Simulation summary

1. LuNiP (lutetium nickel phosphide) [F-43m], (110) facet, 8.2 Å thick layer: HSE06 (remark: doubtful: the step to a band edge, which was taken from another method's bands, may not hold here) computed Eg^dir 0.253 eV
2. ordered Zn0.25Cd0.75O [P-43m]: WC VRH shear modulus G 17.68 GPa, Young's modulus (Voigt–Reuss–Hill average) 50.53 GPa, mixing energy relative to CdO and ZnO in the F-43m structure 15.30 meV atom⁻¹, Poisson's ratio (Voigt–Reuss–Hill average) 0.429, polycrystalline longitudinal sound velocity 4.697 km s⁻¹, transverse elastic wave velocity in the polycrystal 1.654 km s⁻¹
3. MoSi4C5 [P3m1], neutral C-on-Si antisite (site 2 of 4), 40-atom cell, from the pure elements: r²SCAN formation energy E_f 4.26 eV
4. Mo4Se5S3 [Cm], Ta substituting for Mo (site 2 of 4), 1 in 8: r2SCAN+D3(BJ) unit-cell parameter a 25.86 angstrom, lattice parameter b 3.279 angstrom, c 5.671 angstrom, mean distance between the dopant and its 6 nearest neighbours 2.524 angstrom, ΔV_atom/V_atom 0.372 %
5. Sn5GeSi10 [P2], Mg substituting for Sn (site 2 of 4), 1 in 10: SCAN (remark: doubtful: it includes the strain energy of another functional's geometry) substitution energy E_sub 1.03 eV
6. anticotunnite disodium sulfide: PBE+D3 computed maximum gap around the Fermi energy 2.273 eV, computed ε(lowest unoccupied) − ε(highest occupied) 2.273 eV
7. BaSrCa2F8 [P2/m]: PBEsol mass density 4.087 g/cm^3, mean nearest-neighbour distance 2.387 angstrom, unit-cell parameter a 6.967 angstrom, lattice parameter b 4.033 angstrom, c 7.024 angstrom, cell angle beta (conventional cell) 109.8 deg
8. RuFe [Pm-3m], (110) surface, 6.3 Å film: PBE net magnetic moment μ 1.60 μB/atom
9. MgCuAs (magnesium copper arsenide) [P4/nmm], (001) facet, 18.7 Å thick layer: PBE (remark: doubtful: it includes the strain energy of another functional's geometry) surface energy γ 0.54 J/m²
10. HfNb8N9 (hafnium niobium nitride) [C2], intermediate pair configuration: PBEsol pair interaction energy (negative = attractive) 0.059 eV
11. B1 strontium telluride, (110) facet, 4.7 Å thick layer: HSEsol computed Eg^dir 3.008 eV; vs observed: bulk SrTe (Fm-3m): smallest direct gap 3.6 eV (optical spectroscopy)
12. CoNi2Si6 (cobalt nickel silicide) [Immm], (001) facet, 11.4 Å thick layer: PBEsol average DOS within approximately ±0.2 eV of the Fermi level 0.210 states/eV per atom
13. Ta3Nb3CP5 [R32]: LDA (remark: doubtful: it includes the strain energy of another functional's geometry) mixing energy relative to TaNbC2 and TaNbP2 in the P-6m2 structure 52.06 meV atom⁻¹
14. chalcopyrite CuAlS2 [I-42d]: MACE-MPA-0 (machine-learned potential) formation enthalpy -0.82 eV/atom
15. ZnCl2 [P42/nmc], sheet, 2 layers: vdW-DF-cx ionization potential 7.69 eV
16. Ti-Co compound TiCo [Pm-3m]: PBEsol atomic volume 12.7 Å³/atom
17. Sr2ZrTiO6 [I4/m], (100) surface, 11.2 Å film: PBE+U CBM depth below vacuum 2.67 eV
18. RhCo [P63/mmc], (10-10) surface, 4.6 Å film: PBE work function Φ 4.91 eV
19. WC-type niobium mononitride, (11-20) facet, 5.9 Å thick layer: PET-MAD-S 1.6 (machine-learned potential) surface energy γ 3.23 J/m²
20. ordered Ge0.4Si0.6 [Cm], neutral point defect Si_Ge (next to 4 Ge), in the silicon-rich limit, using a cell of 30 atoms: PBEsol formation energy E_f 0.03 eV
21. In2Ga2As3N [Pm]: PET-MAD-S 1.6 (machine-learned potential) formation enthalpy -0.26 eV/atom
22. Ti2NbTa2C5 (titanium niobium tantalum carbide) [R3m], point defect P_C (site 3 of 5), 20% P substitution: WC average DOS within approximately ±0.4 eV of the Fermi level 0.431 states/eV per atom
23. VCoSb [F-43m], W substituting for V, 1 in 8: SCAN average DOS within approximately ±0.4 eV of the Fermi level 0.787 states/eV per atom, spin polarisation in the vicinity of the Fermi level 92.24 %, net spin magnetisation per cell 9.027 μ_B, highest spin magnetic moment among all atomic sites 1.815 μ_B
24. ordered Sn0.5Si0.5O2 [Pmn21], (100) facet, 7.5 Å thick layer: PBE+D3(BJ) (remark: doubtful: it includes the strain energy of another functional's geometry) surface energy γ 1.75 J/m²
25. β-gallia, (100) facet, 11.9 Å thick layer: vdW-DF2 CBM depth below vacuum 5.27 eV; vs observed: electron affinity 4 eV (single crystal, (100) face, photoemission spectroscopy)
26. α-rhombohedral boron, neutral point defect Li_i, supercell size: 48 atoms: r²SCAN maximum atomic displacement in the host lattice 0.073 angstrom
27. tetrataenite (NiFe), (101) facet, 8.2 Å thick layer: MACE-MPA-0 (machine-learned potential) surface energy γ 2.26 J/m²
28. PtNiSi2 (platinum nickel silicide) [Pmc21], (010) facet, 11.7 Å thick layer: PBEsol work function Φ 4.60 eV
29. V2HfSi [Fm-3m], neutral Si vacancy, 32-atom cell: PBEsol net spin magnetisation per cell 0.003 μ_B, highest spin magnetic moment among all atomic sites 0.000 μ_B
30. ordered TiSnTe1.5S0.5Se2, atomically thin sheet: PBE (remark: doubtful: the cells may differ in a second way, such as a distortion that only some of them made, so their differences needn't come from the stated change) mean nearest-neighbour distance 2.614 angstrom, thickness t measured between outermost atomic centres 3.521 angstrom, unit-cell parameter a 7.324 angstrom, lattice parameter b 14.43 angstrom, average distance from S to its 2 nearest neighbors 2.346 angstrom, average distance from Te to its 2 nearest neighbors 2.910 angstrom
31. ordered AlSe0.75S0.25 [Cm], neutral point defect Al_S, pure-element reservoirs, 32-atom supercell: r2SCAN+D3(BJ) formation energy E_f 5.03 eV
32. Ca-Mg-Bi compound CaMg2Bi2 [P-3m1], (11-20) facet, 9.5 Å thick layer: PBEsol computed band gap Eg 0.63 eV